Computed values

Formula; Symmetry; Case; Theory; Computed smallest direct gap [eV]; lab value
CdMgO6Zn4; Cm, no. 8; -0.8% uniaxial strain along [010]; PBE+D3(BJ); 0.726; -
ordered In0.2Ga0.8N; R3m, no. 160; -; DFT (PBE); 0.798; In0.2Ga0.8N (alloy, P63mc): band gap = 2.58 eV (film, 51 nm, band-edge photoluminescence peak)
BGaN2; P-4m2, no. 115; -; DFT (PBEsol); 3.486; -
GaN3Sc2; P3m1, no. 156; P3m1 order with 17% unlike pairs; DFT (PBE); 2.250; -
O6Si2Ti; C222, no. 21; at 4 GPa; DFT (PBE); 4.355; -
CaO2STi; P4/mmm, no. 123; -; hybrid DFT (HSE06); 2.298; -
lanthanum lutetium oxide (LaLuO3); P-3m1, no. 164; at 6 GPa; PBE0@PBE; 6.218; LaLuO3 (Pnma): optical gap = 5.6 eV (at an unstated temperature, on a single crystal)
NaGaO2; Pna21; -; PBE0@PBE; 5.198; -
InGaAlP3; P3m1; +2% biaxial strain in the (0001) plane, other dimensions held; HSE06@PBE; 1.725; -
LaO4RbTi; I4mm, no. 107; -; GW (G₀W₀@PBE); 4.613; -
AlGa2N5Sc2; R3m, no. 160; -; DFT (PBEsol); 1.328; -
boron nitride (BN); P-6m2, no. 187; +4.5% biaxial strain in the (0001) plane; GW (G₀W₀@PBE); 5.607; BN (hexagonal (layered), P63/mmc): smallest direct gap = 6.42 eV (film, 300 K, photocurrent excitation spectroscopy)
InGaPAs; R3m; -; DFT (PBE); 0.148; -
ordered In0.5Ga0.5N; P3m1, no. 156; at 6 GPa; GW (G₀W₀@PBE); 0.898; In0.5Ga0.5N (alloy, wurtzite, P63mc): band gap = 1.75 eV (film, 295 K, optical absorption)
alpha-trisilicon tetranitride; -; at 6 GPa; GFN1-xTB (tight binding); 4.967; Si3N4 (P31c) at ambient pressure: optical gap = 5.6 eV (powder, diffuse reflectance edge)
ordered Hf0.5Ti0.5O2; C2/m, no. 12; +3% biaxial strain in the (010) plane; hybrid DFT (HSE06); 4.404; -